At the HSE06 hybrid DFT level, La2BiF11 (Ibam, #72) shows a calculated smallest direct band-gap energy E_g,dir of 3.41 eV, a calculated E_g^SOC of 3.44 eV and a calculated SOC-corrected minimum direct gap of 3.44 eV.
According to HSE06 hybrid DFT, NaTlCaBr4 (Imma, #74) has a calculated smallest direct band-gap energy E_g,dir of 4.81 eV, a calculated E_g^SOC of 4.34 eV and a calculated SOC-corrected minimum direct gap of 4.51 eV.
At the HSE06 hybrid DFT level, CaMgGe (P-62m, #189) shows a calculated smallest direct band-gap energy E_g,dir of 0.26 eV, a calculated E_g^SOC of 0.23 eV and a calculated SOC-corrected minimum direct gap of 0.23 eV.
According to HSE06 hybrid DFT, schmitterite (UTeO5) has a calculated smallest direct band-gap energy E_g,dir of 3.89 eV, a calculated E_g^SOC of 3.62 eV and a calculated SOC-corrected minimum direct gap of 3.65 eV.
At the HSE06 hybrid DFT level, TlYCrCl6 (C2, #5) shows a calculated smallest direct band-gap energy E_g,dir of 3.30 eV and a calculated E_g^SOC of 3.28 eV.
At the HSE06 hybrid DFT level, Sr2ZnSnSe5 (Cmc2_1, #36) shows a calculated smallest direct band-gap energy E_g,dir of 0.64 eV, a calculated E_g^SOC of 0.58 eV and a calculated SOC-corrected minimum direct gap of 0.58 eV.
According to HSE06 hybrid DFT, RbNaMoO4 (P2_1/m, #11) has a calculated smallest direct band-gap energy E_g,dir of 6.03 eV and a calculated E_g^SOC of 6.02 eV.
According to r2SCAN meta-GGA, Rb2Se3O7 (P-1, #2) has a calculated smallest direct band-gap energy E_g,dir of 4.26 eV.
At the HSE06 hybrid DFT level, NaAg2TeCl8 (P2/m) shows a calculated smallest direct band-gap energy E_g,dir of 0.36 eV.
At the r2SCAN meta-GGA level, Sc3Cu3Bi4 (I-43d) shows a calculated smallest direct band-gap energy E_g,dir of 0.48 eV and a calculated E_g^SOC of 0.24 eV.
At the HSE06 hybrid DFT level, BaMnPF (P4/nmm) shows a calculated smallest direct band-gap energy E_g,dir of 1.92 eV.
According to HSE06 hybrid DFT, Ca3Fe2Si4O14 (C2/c, #15) has a calculated smallest direct band-gap energy E_g,dir of 3.30 eV.
According to HSE06 hybrid DFT, LaPmBr5 (P2_1/m, #11) (remark: 4f levels left out) has a calculated smallest direct band-gap energy E_g,dir of 1.04 eV.
At the HSE06 hybrid DFT level, Pb2ZnO2Br2 (C2/m) shows a calculated smallest direct band-gap energy E_g,dir of 3.37 eV, a calculated E_g^SOC of 2.97 eV and a calculated SOC-corrected minimum direct gap of 3.12 eV.
According to HSE06 hybrid DFT, Na2FeCl4 (Pbam) has a calculated smallest direct band-gap energy E_g,dir of 4.08 eV.
According to HSE06 hybrid DFT, Cs2KTaTe4 (I-42m, #121) has a calculated smallest direct band-gap energy E_g,dir of 2.07 eV, a calculated E_g^SOC of 1.91 eV and a calculated SOC-corrected minimum direct gap of 1.91 eV.
At the HSE06 hybrid DFT level, CsCuS6 (P-1, #2) shows a calculated smallest direct band-gap energy E_g,dir of 2.03 eV and a calculated E_g^SOC of 1.85 eV. Experiment gives CsCuS6 (P-1) a band gap of 2.2 eV.
At the HSE06 hybrid DFT level, SmAlO3 (Pnma) (remark: 4f levels left out) shows a calculated smallest direct band-gap energy E_g,dir of 6.21 eV.
According to HSE06 hybrid DFT, BaYAgTe3 (C2/m, #12) has a calculated smallest direct band-gap energy E_g,dir of 1.32 eV, a calculated E_g^SOC of 1.00 eV and a calculated SOC-corrected minimum direct gap of 1.25 eV.
According to HSE06 hybrid DFT, chalcopyrite AgAlS2 (I-42d, #122) has a calculated smallest direct band-gap energy E_g,dir of 3.16 eV and a calculated E_g^SOC of 3.14 eV. Measurements on it find a band gap of 3.19 eV (single crystal, 300 K, thermoreflectance) and a band gap of 3.13 eV (single crystal, room-temperature gap).
According to HSE06 hybrid DFT, FeSnRuO6 (P42nm) has a calculated smallest direct band-gap energy E_g,dir of 1.57 eV.
According to HSE06 hybrid DFT, Ba2ZrO4 (Pbam, #55) has a calculated smallest direct band-gap energy E_g,dir of 4.56 eV and a calculated E_g^SOC of 4.46 eV.
According to HSE06 hybrid DFT, Er2CuB4O10 (P2_1/c, #14) (remark: 4f levels left out) has a calculated smallest direct band-gap energy E_g,dir of 3.94 eV.
At the GW (G0W0 from r²SCAN) level, Al2SnO5 (Cmcm, #63) shows a calculated smallest direct band-gap energy E_g,dir of 6.37 eV, a VBM quasiparticle weight Z of 0.79, a QP weight at the CBM of 0.85, a calculated E_g^SOC of 6.20 eV and a calculated SOC-corrected minimum direct gap of 6.37 eV.
At the HSE06 hybrid DFT level, CsNbSeS2 (P-1, #2) shows a calculated smallest direct band-gap energy E_g,dir of 0.80 eV.
According to HSE06 hybrid DFT, MoP2O8 (P2_12_12, #18) has a calculated smallest direct band-gap energy E_g,dir of 5.27 eV and a calculated E_g^SOC of 5.18 eV.
At the HSE06 hybrid DFT level, TbPtSb (F-43m, #216) (remark: 4f levels left out) shows a calculated smallest direct band-gap energy E_g,dir of 0.81 eV.
At the r²SCAN+rVV10 level, La6PtBr10 (P-1, #2) shows a calculated smallest direct band-gap energy E_g,dir of 0.38 eV and a calculated E_g^SOC of 0.36 eV.
According to HSE06 hybrid DFT, K2NaScO3 (Cmme) has a calculated smallest direct band-gap energy E_g,dir of 4.34 eV and a calculated E_g^SOC of 4.25 eV.
At the HSE06 hybrid DFT level, Rb2Zn5P4 (Cmcm, #63) shows a calculated smallest direct band-gap energy E_g,dir of 2.08 eV and a calculated E_g^SOC of 1.56 eV.
According to HSE06 hybrid DFT, Ra2TiTaO6 (I4/mmm, #139) has a calculated smallest direct band-gap energy E_g,dir of 1.84 eV and a calculated E_g^SOC of 1.76 eV.
According to HSE06 hybrid DFT, Y2MgSe4 (Pnma, #62) has a calculated smallest direct band-gap energy E_g,dir of 2.92 eV, a calculated E_g^SOC of 2.80 eV and a calculated SOC-corrected minimum direct gap of 2.80 eV.